Computed values

| Formula | Space group | System | lab value | Method | Remark | Result |
|---|---|---|---|---|---|---|
| Rb₂FeBr₅ | I4mm | - | - | PBE0-1/3 | not the ground state | largest spin moment on one atom 4.054 μB |
| C5H4N2O3S2 | P-1 | - | - | HSE06+D3(BJ) | - | formation energy -0.42 eV/atom |
| CrB-type manganese monoboride | - | (010) plane strained biaxially by +0.8% | unstrained MnB (Pnma): volume 8.59 Å³/atom (300 K, diffraction) | PET-OMat-S (machine-learned potential) | - | volume 8.4 Å³/atom |
| MoRu | P-3m1 | - | - | PBEsol | - | density of states within about 0.2 eV of the Fermi level 1.042 states/eV per atom |